Calculated properties

M05 run on AtCl3 in Cmc2_1, applied [100]–[001] shear of +3.6% finished: calculated minimum vertical band gap = 3.285 eV
BEEF-vdW run on GaN finished: calculated minimum vertical band gap = 1.725 eV; vs lab value: band gap = 3.42 eV (wurtzite)
HSE06+D3 run on Br2HIn in P6_3/mmc finished: calculated minimum vertical band gap = 2.253 eV
optB88-vdW run on H6Na2Pd in Fm-3m finished: calculated minimum vertical band gap = 3.700 eV
HSE run on BaBi2ZrO6 in R-3 finished: calculated minimum vertical band gap = 4.060 eV
HSE12s run on Al3BP4 in Pmm2 finished: calculated minimum vertical band gap = 1.672 eV
HSE run on CsKNa2Te2 in P-3m1 finished: calculated minimum vertical band gap = 2.828 eV
GGA-PBEsol run on Cs2Se3Ti in Cmcm, constrained to the Cs2ZrSe3 lattice finished: calculated minimum vertical band gap = 1.114 eV
r2SCAN+rVV10 run on Pt3S4Se2 in P3m1 finished: calculated minimum vertical band gap = 0.813 eV
GGA-PBEsol run on LaTlSe2 in R-3m finished: calculated minimum vertical band gap = 1.982 eV
DD-RSH-CAM run on OSb2Sr4 in I4mm, -1.2% isotropic strain within the (001) plane finished: calculated minimum vertical band gap = 1.903 eV
GFN1-xTB (tight binding) run on 2H-WSe2 in P63/mmc, +2.25% biaxial strain in the (0001) plane, other dimensions held finished: calculated minimum vertical band gap = 1.667 eV; vs lab value: unstrained WSe2 (P63/mmc): smallest direct gap = 1.62 eV (spectroscopic ellipsometry)
revPBE0 run on Al4N3P in P-43m, external pressure of 16 GPa (remark: doubtful) finished: calculated minimum vertical band gap = 1.299 eV
LDA run on CdCl6Sn in R-3 finished: calculated minimum vertical band gap = 1.968 eV
HSE run on MgS2Te2Zn3 in Amm2 finished: calculated minimum vertical band gap = 1.938 eV, directional harmonic mean hole mass ⟨1/m_h*⟩⁻¹ = 0.359 m_0
HSEsol run on ordered CdS0.375Se0.625 in R3m finished: calculated minimum vertical band gap = 1.479 eV
HSE run on LaPSeSr in R3m, +0.8% isotropic strain within the (0001) plane finished: calculated minimum vertical band gap = 1.942 eV
revM06 run on AsGaIn5P5 in P3m1 finished: calculated minimum vertical band gap = 2.373 eV
HSE run on LiO in C2/m, -2.4% [010] uniaxial strain finished: calculated minimum vertical band gap = 5.048 eV; vs lab value: unstrained LiO (P63/mmc): optical gap = 3.0 eV (powder, 295 K, UV/Vis diffuse reflectance)
HSE run on BeGeP2 in I-42d finished: calculated minimum vertical band gap = 1.945 eV
rVV10 run on As2H2O6Ti in P-3 finished: calculated minimum vertical band gap = 2.920 eV
HSE run on h-BN (remark: doubtful: the step to a band edge, which was taken from another method's bands, may not hold here) finished: calculated minimum vertical band gap = 6.028 eV; vs lab value: BN (hexagonal (layered), P63/mmc): smallest direct gap = 6.42 eV (film, 300 K, photocurrent excitation spectroscopy)
HSE run on AgRhS2 in R-3m finished: calculated minimum vertical band gap = 2.241 eV
ωB97X run on Mg4SnSiO8 in I-4 finished: calculated minimum vertical band gap = 9.709 eV
HSE run on CaCu2S4Si in I-42m finished: calculated minimum vertical band gap = 3.288 eV
GLLB-SC run on Se2SnSr in R-3m finished: calculated minimum vertical band gap = 2.033 eV
LDA run on I4In2Sn in C2/m finished: calculated minimum vertical band gap = 1.538 eV
GW (G0W0@r2SCAN) run on ordered Sn0.5Si0.5O2 in Cmmm finished: calculated minimum vertical band gap = 4.674 eV
PBEsol+D3 run on CuLaMgP2 in P3m1 finished: calculated minimum vertical band gap = 1.081 eV
r2SCAN+D3(BJ)-ATM run on CdGa4P4Se in R3m, applied [1-100]–[11-20] shear of +3.6% finished: calculated minimum vertical band gap = 1.603 eV
evGW0@PBEsol run on ClISr in Pnma finished: calculated minimum vertical band gap = 5.496 eV
HSE run on As2Ba2Sr in P-3m1, -0.75% isotropic strain within the (0001) plane finished: calculated minimum vertical band gap = 1.295 eV, E_strain = 0.691 meV atom⁻¹, direction-averaged in-plane stress σ_ip (positive for tension) = -0.399 GPa